Calculated properties

Within MACE-MPA-0 (machine-learned potential), tetragonal La2Bi in I4/mmm (+2.25% (001) biaxial strain) is found to have a volume of 35.4 Å³ per atom.
2H-CuAlO2 was studied in WC, where its volume equals 10.0 Å³ per atom. Experimentally, it has a volume of 9.99 Å³/atom (diffraction).
Within PBEsol, hexagonal SnO2 in P6222 is found to have a volume of 22.7 Å³ per atom. In the lab, SnO2 (P42/mnm) shows a volume of 11.97 Å³/atom (diffraction).
trigonal Pb4C3Ge in P3m1 was studied in rev-vdW-DF2, where its volume equals 22.0 Å³ per atom.